Formula	Space group	Case	lab value	Theory	Remark	Result
CaCrRh2	P4/mmm, #123	P = 6 GPa	-	LDA	-	total magnetic moment per atom 0.00 Bohr magnetons per atom
CoPd2Zn	P4mm	-0.75% biaxial strain in the (001) plane	-	LDA	-	N(E) within ~0.2 eV of E_F 0.851 states/eV per atom; Fermi velocity averaged over the Fermi surface 3.085 10⁵ m/s; spin polarisation in the vicinity of the Fermi level -56.86 %; max. atomic spin moment m_s 1.498 μ_B; magnetocrystalline anisotropy energy (positive for an easy axis) 0.081 meV/atom; uniaxial magnetocrystalline anisotropy constant K_u (positive for easy axis) 1.022 MJ/m³
Ni3Ga	I4/mmm, #139	-1.5% [110] uniaxial strain	-	HSE06	-	mean atomic volume 11.1 Å3/atom
Ti5IrGa2	I4/mmm	-	-	r2SCAN	-	N(E) within ~0.2 eV of E_F 0.622 states/eV per atom; shear modulus (VRH average) 69.39 GPa; Young's modulus (Voigt–Reuss–Hill average) 180.5 GPa; elastic constant C11 254.0 GPa; elastic constant C12 97.96 GPa; elastic constant C13 118.2 GPa
V3Cr2	I4/mmm, #139	-	-	PBEsol	-	formation energy -0.07 eV per atom
ZnTe	P42/mnm	-	ZnTe (F-43m): volume 28.22 Å³/atom (diffraction)	r2SCAN	-	mean atomic volume 30.0 Å3/atom
Cs5AuO2Te	P4/mmm, #123	-	-	MVS	-	median photon energy of the optical transitions 6.633 eV
Sc4AgNi2Zn	R-3m	-	-	r2SCAN-L	-	calculated band-gap energy 0.00 eV
Mn2Pt3Ni3	Cm	-	-	PET-OMat-S (machine-learned potential)	not the ground state	mean atomic volume 13.5 Å3/atom
bismuth monosulfide	P-3m1, #164	-	-	rev-vdW-DF2	-	mean atomic volume 27.4 Å3/atom
Mg2PbHg4Se7	R3m, #160	-	-	TASK	-	hole eff. mass (directional harmonic avg.) 0.236 m₀
chalcopyrite cadmium germanium arsenide	-	-	shear modulus 28 GPa, Young's modulus 76.2 GPa, C11 98 GPa (single crystal), C12 59.6 GPa (chalcopyrite, single crystal, 290 K, ultrasonic wave velocity), C13 59.7 GPa (chalcopyrite, single crystal, 290 K, ultrasonic wave velocity), C33 86.6 GPa (single crystal)	PET-MAD-S 1.6 (machine-learned potential)	-	shear modulus (VRH average) 29.64 GPa; Young's modulus (Voigt–Reuss–Hill average) 76.61 GPa; elastic constant C11 91.61 GPa; elastic constant C12 49.65 GPa; elastic constant C13 48.32 GPa; elastic constant C33 78.90 GPa